Computed values

C54-TiSi2, (001) face, 8.6 Å thick / DFT (PBE) / average nearest-neighbour interatomic distance 2.513 Å / slab thickness between the outermost nuclei 6.442 Å / minimum atomic pair distance r_min 2.484 Å
skutterudite NiP3, V_P⁰ defect, 32-atom cell, Ni-rich growth conditions / DFT-LDA (remark: doubtful: it includes the strain energy of another functional's geometry) / formation enthalpy 1.47 eV
AuAlS3 in No. 9, (010) face, 16.9 Å thick / DFT (PBEsol) / surface energy 0.31 J/m²
LiTi2O4 in Imm2, (010) surface, 8.0 Å film / DFT (PBEsol) / work function φ 3.10 eV
CuSe2 in No. 205 / DFT (PBE) / a 6.176 Å; vs experiment: a = 6.123 Å (pyrite, synthesized under high pressure)
Ga2SbAs in No. 25, Te_As defect (site 2 of 2), sublattice concentration 1/6 / RPBE / calculated E_LUMO − E_HOMO 0.000 eV
LuScGaAlO6 in No. 146 / r2SCAN meta-GGA (remark: doubtful: the cell and its end members may not have kept one structure) / excess enthalpy over a mechanical mixture of R3 Lu2GaAlO6 and R3 Sc2GaAlO6 4.419 meV atom⁻¹
Cd2MgSeTe2 in P3m1 / DFT (PBE) / a 4.559 Å / cell length c 11.10 Å / ρ 4.848 g/cc / average nearest-neighbour interatomic distance 2.732 Å / minimum atomic pair distance r_min 2.589 Å
Ta2SSe3 in P3m1, I substituting for Se (site 3 of 3), 1 in 12 / BLYP (remark: doubtful: the cells may differ in a second way, such as a distortion that only some of them made, so their differences needn't come from the stated change) / DOS within ~0.4 eV of EF 0.523 states/eV per atom
Ge3Si3N8 in No. 6, Al_Si defect (site 1 of 3), sublattice concentration 1/6 / DFT (PBE) (remark: doubtful: it includes the strain energy of another functional's geometry) / substitution energy E_sub 0.88 eV
RuAl2, film, in (10-10) orientation,, parent-cubic {211} orientation, thickness of about 15 Å, with replacement of the outermost aluminum by silicon / revPBE / work function φ 4.47 eV
CsI3 in No. 62, (001) face, 5.2 Å thick / DFT (PBE) / electron affinity χ 4.04 eV
hcp Cu in P63/mmc, (0001) surface, 12.5 Å film / DFT-LDA / work function φ 5.25 eV; vs experiment: Cu (fcc, Fm-3m): work function 4.65 eV (polycrystal, photoelectric)
Si6GeC5 in No. 6 / PW91 / DOS within ~0.4 eV of EF 0.082 states/eV per atom
Fe2CoPt2Ni3 in No. 12 / r2SCAN meta-GGA / DOS within ~0.4 eV of EF 0.544 states/eV per atom / DOS spin polarization near EF -49.94 % / largest atomic spin magnetic moment 3.302 Bohr magnetons
IrPd2NiGe2 in No. 115, (001) face, 19.1 Å thick / optB88-vdW / work function φ 4.82 eV
PtCu3Al6 in No. 156, Al_Cu⁰ defect (site 2 of 3), 30-atom supercell, referenced to the pure elements / r2SCAN meta-GGA / formation enthalpy 1.50 eV
WTiTe4, sheet / r2SCAN meta-GGA / work function φ 5.00 eV
AlTaO4 in No. 65 / SevenNet-0 (machine-learned potential) / average volume per atom 10.6 A^3/atom; vs experiment: AlTaO4 (C2/m): volume 11.73 Å³/atom (diffraction)
Al3Sn in I4/mmm / DFT (PBEsol) / average volume per atom 19.0 A^3/atom
ZrTiO4 in No. 109 / PBE0 / calculated bandgap energy 4.59 eV; vs experiment: ZrTiO4 (alloy, Pbcn): band gap 3.65 eV (diffuse reflectance at room temperature)
PtNiTe2 in No. 164, (10-10) face, 10.8 Å thick / DFT (PBE) / average nearest-neighbour interatomic distance 2.680 Å / slab thickness between the outermost nuclei 9.455 Å / minimum atomic pair distance r_min 2.644 Å
Na2Se in No. 139 / SevenNet-l3i5+D3(BJ) (machine-learned potential) / Hill shear modulus 15.87 GPa / VRH Young's modulus 40.35 GPa / elastic tensor component C11 49.33 GPa / elastic tensor component C12 19.42 GPa / elastic tensor component C44 16.50 GPa
Sn2GeZnO4 in No. 6, two-dimensional (2D) nanosheet, 1 layer thick / optB88-vdW (remark: doubtful) / electron affinity χ 2.16 eV
TiNiSi2 in No. 31 / PET-OMat-S (machine-learned potential) / formation energy -0.54 eV atom⁻¹
TiNbMo2 in No. 44 / PET-OMAD-S (machine-learned potential) (remark: without LO-TO splitting) / highest optical phonon frequency at Γ 271 cm⁻¹
Ge9Si in Cm, neutral Ge vacancy (site 5 of 9), 30-atom cell / DFT (PBE) / calculated E_LUMO − E_HOMO 0.000 eV
CdZn3S3Se in No. 8, +1.6% biaxial strain in the (001) plane, indexed on the ordered cell / DFT (PBE) / a 14.69 Å / length of lattice vector b 4.034 Å / cell length c 6.860 Å
CuCr2Se4 in No. 141, In_Cu defect, sublattice concentration 1/4 / DFT (PBE) / substitution energy E_sub -0.38 eV
GeSi2N4 in No. 11, (010) face, 7.4 Å thick / DFT (PBEsol) / electron affinity χ 4.89 eV
Hg6SeTe5 in No. 8 / DFT-LDA / calculated bandgap energy 0.00 eV
MgGa2GeN4 in No. 82, Sc_Ga defect (site 2 of 2), sublattice concentration 1/10 / vdW-DF-cx (remark: doubtful: it includes the strain energy of another functional's geometry) / substitution energy E_sub -2.08 eV